tetragonal Pb5S2Se3 (I4/mmm, no. 139)
functional: PET-MAD-S 1.6 (machine-learned potential)
remark: without LO-TO splitting
highest-frequency Γ mode without LO–TO splitting: 194 1/cm

monoclinic BaClO (C2/m, no. 12)
functional: r2SCAN+D3(BJ)
remark: doubtful
hole eff. mass (directional harmonic avg.): 5.373 m_0

tetragonal Ag2MgS4Sn (P-42m, no. 111)
functional: r2SCAN meta-GGA
unit-cell edge length a: 5.652 Å
unit cell dimension c: 5.978 Å
D_calc: 4.235 g/cm^3
⟨dNN⟩: 2.459 Å

orthorhombic CoNbTa (Imma, no. 74)
functional: DFT-LDA
remark: doubtful: it includes the strain energy of another functional's geometry
formation energy per atom: -0.05 eV per atom

orthorhombic Co2N (dicobalt nitride) (Pnnm, no. 58), +5.4% shear deformation between [001] and [100]
functional: GGA-PBEsol
remark: without LO-TO splitting
highest-frequency Γ mode without LO–TO splitting: 644 1/cm

monoclinic Ga2InN4Sc (P2/m, no. 10), +1% strain applied along the [001] axis
functional: r2SCAN meta-GGA
unit-cell edge length a: 5.393 Å
b-axis lattice constant: 3.123 Å
unit cell dimension c: 5.450 Å
D_calc: 6.832 g/cm^3
⟨dNN⟩: 2.173 Å
min. N–1NN distance: 2.130 Å

tetragonal CuSn2 (I4/mcm, no. 140)
functional: PET-OMAD-S (machine-learned potential)
remark: without LO-TO splitting
highest-frequency Γ mode without LO–TO splitting: 142 1/cm

Ru2RhNiAl4 (Pmm2)
functional: HSE06 hybrid DFT
formation energy per atom: -1.02 eV per atom

monoclinic Al3CaGe (Cm, no. 8)
functional: vdW-DF-cx
mean density of states in a window of roughly ±0.2 eV centred on EF: 0.474 states/eV per atom

Ti2HfVGe2 (P-4m2)
functional: DFT-LDA
formation energy per atom: -0.54 eV per atom

cubic CoGaMn2 (F-43m, no. 216), (001) biaxial strain, ε = +2.4%
functional: PBEsol+SOC
magnetic moment per atom: 1.81 μB/atom
lab value: unstrained CoGaMn2 (F-43m): saturation moment per atom = 0.5125 μB (polycrystal, 5 K, SQUID VSM magnetisation)

tetragonal Ir2NbRh (P4/mmm, no. 123)
functional: GGA-PBEsol
compression modulus: 325 GPa

cubic AlC2SnY6 (Fm-3m, no. 225)
functional: HSE06 hybrid DFT
compression modulus: 87 GPa

IrO2 (P42/mnm), -3% uniaxial strain along [001]
functional: HSE06 hybrid DFT
mean density of states in a window of roughly ±0.2 eV centred on EF: 0.380 states/eV per atom

tetragonal BeCN2 (I-4m2, no. 119), (001) biaxial strain, ε∥ = +4.5%, ε⊥ = 0
functional: DD-r2SCANH
calculated bandgap: 6.51 eV

rhombohedral CdCN2 (cadmium cyanamide) (R-3m, no. 166), (0001) biaxial strain, ε∥ = +1%, ε⊥ = 0
functional: r2SCAN+D3(BJ)-ATM
lowest optical phonon frequency at Γ (imaginary shown as negative): 188.5 1/cm
average high-frequency dielectric constant: 4.135
isotropically averaged refractive index n(λ → ∞): 2.034
optical anisotropy Δn (ne − no): 0.645

rhombohedral Al2As4BGa (R3m, no. 160)
functional: HSE12
electron effective mass: 0.14 m_0

monoclinic Au10InSn (C2/m, no. 12)
functional: r2SCAN meta-GGA
formation energy per atom: -0.04 eV per atom

GeCO2Cl (C2/m)
functional: GGA-PBEsol
formation energy per atom: -1.06 eV per atom

cubic GeMg6O8 (Fm-3m, no. 225)
functional: rigid-ion Morse (force field)
lowest optical phonon frequency at Γ (imaginary shown as negative): 166.5 1/cm

tetragonal CdCo2P2 (I4/mmm, no. 139), (100) biaxial strain, ε = -0.75%
functional: r2SCAN+SOC
mean density of states in a window of roughly ±0.2 eV centred on EF: 0.598 states/eV per atom
elastic strain energy: 1.307 meV atom⁻¹
mean in-plane stress σ∥ (positive = tensile): -2.038 GPa

hexagonal AuBaO2 (P63/mmc, no. 194), +2.25% shear deformation between [0001] and [11-20]
functional: GGA-PBEsol
calculated bandgap: 0.00 eV

YPb2 (Cmcm), -0.75% biaxial strain in the (100) plane
functional: r2SCAN meta-GGA
lowest optical phonon frequency at Γ (imaginary shown as negative): 35.82 1/cm

CoPd5 (Cmmm)
functional: EAM (force field)
remark: without LO-TO splitting
highest-frequency Γ mode without LO–TO splitting: 227 1/cm

monoclinic CGeSi3Sn5 (Cm, no. 8), (001) biaxial strain, ε∥ = -4.5%, ε⊥ = 0
functional: GGA-PBEsol
lowest optical phonon frequency at Γ (imaginary shown as negative): 35.53 1/cm

tetragonal In3LaSc2 (P4/mmm, no. 123)
functional: PET-OMat-S (machine-learned potential)
formation energy per atom: -0.46 eV per atom

rhombohedral BaCaGaPt (R3m, no. 160)
functional: GGA-PBEsol
formation energy per atom: -0.65 eV per atom

tetragonal FeLaMnPb2 (I-4m2, no. 119)
functional: GGA-PBEsol
remark: not the ground state
magnetic moment per atom: 1.18 μB/atom

trigonal LaLi2NaP2 (P-3m1, no. 164)
functional: PET-OMat-S (machine-learned potential)
modulus of rigidity (Hill average): 41.07 GPa
Young's modulus E in the Hill approximation: 96.53 GPa
single-crystal elastic constant C11: 116.4 GPa
single-crystal elastic constant C12: 26.06 GPa
single-crystal elastic constant C13: 24.21 GPa
single-crystal elastic constant C33: 74.11 GPa

HfTi2SiO8 (Imm2), on the lattice of HfTi2GeO8
functional: DSH
calculated bandgap: 4.12 eV

rhombohedral P2ScZr (R-3m, no. 166)
functional: MACE-MPA-0 (machine-learned potential)
modulus of rigidity (Hill average): 82.32 GPa
Young's modulus E in the Hill approximation: 197.3 GPa
single-crystal elastic constant C11: 216.1 GPa
single-crystal elastic constant C12: 44.27 GPa
single-crystal elastic constant C13: 67.84 GPa
single-crystal elastic constant C33: 189.9 GPa

ZrNi2P2 (I4/mmm), +1% biaxial strain in the (100) plane, other dimensions held
functional: HSE06 hybrid DFT
remark: without LO-TO splitting
highest-frequency Γ mode without LO–TO splitting: 463 1/cm